## Sb2Al2P3As [P3m1]
PET-OMat-S (machine-learned potential) results
V/N: 26.9 Å^3/atom

## ZrHfCN [P4/mmm]
DFT-PBEsol results
V/N: 12.0 Å^3/atom

## cubic AlSb
DFT-PBEsol results
V/N: 29.3 Å^3/atom
lab value: volume = 28.86 Å³/atom (diffraction)

## fluorite-type NiSi₂, P = 2 GPa
PET-OMAD-S (machine-learned potential) results
V/N: 12.9 Å^3/atom
lab value: NiSi2 (Fm-3m) at ambient pressure: volume = 13.17 Å³/atom (diffraction)

## cubic NaO₄Cl [F4̄3m]
DFT-r2SCAN results
V/N: 15.9 Å^3/atom
lab value: volume = 15.88 Å³/atom (diffraction)

## L12 PdCu3 [Pm-3m]
DFT-PBEsol results
V/N: 12.2 Å^3/atom
lab value: volume = 12.56 Å³/atom (diffraction)

## rock-salt BaO [Fm-3m]
DFT-PBEsol results
V/N: 20.7 Å^3/atom

## wurtzite InN, (0001)-plane biaxial strain: -1.2%
TPSS results
V/N: 15.8 Å^3/atom
lab value: unstrained InN (P63mc): volume = 15.39 Å³/atom (diffraction)

## cubic ZrN, P = 7.5 GPa
RPBE results
V/N: 12.0 Å^3/atom
lab value: ZrN (Fm-3m) at ambient pressure: volume = 11.99 Å³/atom (diffraction)

## rhombohedral KNbO₃
DFT-PBEsol results
V/N: 12.8 Å^3/atom
lab value: KNbO3 (P4mm): volume = 12.98 Å³/atom (diffraction)

## fcc Pd
DFT-PBE results
V/N: 15.4 Å^3/atom
lab value: volume = 14.75 Å³/atom (diffraction)

## ZnO [F-43m]
PET-MAD-S 1.6+D3(BJ) (machine-learned potential) results
V/N: 11.7 Å^3/atom
lab value: ZnO (P63mc): volume = 11.80 Å³/atom (diffraction)

## HfNbC₂ [P4/mmm], superlattice with a 1 + 1 repeat
DFT-r2SCAN results
V/N: 11.8 Å^3/atom

## Na3As-type Li₃P
DFT-PBEsol results
remark: doubtful
V/N: 14.3 Å^3/atom
lab value: volume = 14.63 Å³/atom (167 K, diffraction)

## zincblende HgSe, P = 8 GPa
DFT-r2SCAN results
V/N: 26.4 Å^3/atom
lab value: HgSe (F-43m) at ambient pressure: volume = 28.07 Å³/atom (diffraction)

## LaIn3 [Pm-3m]
PET-MAD-S 1.6 (machine-learned potential) results
V/N: 26.6 Å^3/atom

## Nb₂AlC MAX phase [P6₃/mmc], (101̄0)-plane biaxial strain: -4.5%
DFT-r2SCAN results
V/N: 13.7 Å^3/atom

## Sr3Ag [Pm-3m]
DFT-PBEsol results
V/N: 38.1 Å^3/atom

## CaNi₂As₂ [I4/mmm]
PET-OMat-S (machine-learned potential) results
V/N: 16.7 Å^3/atom

## Ti₂AlC MAX phase [P6₃/mmc], (0001)-plane biaxial strain: -1.5%
DFT-PBE results
V/N: 13.7 Å^3/atom

## ordered SrTe₀.₇₅S₀.₂₅ [Pm3̄m]
DFT-PBEsol results
V/N: 34.0 Å^3/atom

## Na₃Y₂LuS₆ [C2/m]
PET-OMAD-S (machine-learned potential) results
V/N: 21.8 Å^3/atom

## Na [Im-3m]
DFT-PBE results
V/N: 37.0 Å^3/atom
lab value: volume = 39.49 Å³/atom (293 K, diffraction)

## fcc Al
rSCAN results
V/N: 16.0 Å^3/atom
lab value: volume = 16.41 Å³/atom (diffraction)

## NiAs-type AuSn, (112̄0)-plane biaxial strain: +3%
DFT-PBE results
V/N: 24.4 Å^3/atom
lab value: unstrained AuSn (P63/mmc): volume = 22.35 Å³/atom (diffraction)

## ε-FeSi [P2₁3]
DFT-PBE results
V/N: 11.1 Å^3/atom

## ordered Al₀.₅Ga₀.₅P [R3m]
DFT-PBEsol results
V/N: 20.3 Å^3/atom

## Pt [Fm3̄m], P = 10 GPa
DFT (LDA) results
V/N: 14.3 Å^3/atom
lab value: Pt (Fm-3m) at ambient pressure: volume = 15.08 Å³/atom (diffraction)

## B2 WMo [Pm-3m]
AM05 results
V/N: 15.5 Å^3/atom

## NaP₃ [R3̄m]
DFT-PBEsol results
V/N: 30.4 Å^3/atom

## Ca₃Cd₂Hg [P3̄m1]
DFT-PBEsol results
V/N: 26.4 Å^3/atom

## antifluorite Na₂Se [Fm3̄m]
rSCAN results
V/N: 26.1 Å^3/atom
lab value: volume = 26.31 Å³/atom (diffraction)